PBE0@PBE run on ordered W0.5Mo0.5S2 (space group P-6m2, no. 187), +2% uniaxial deformation along [1-100], cell otherwise fixed finished: calculated band gap = 1.9 eV; vs observed: unstrained W0.5Mo0.5S2 (alloy, P63/mmc): band gap = 1.4 eV (photoluminescence at ambient conditions)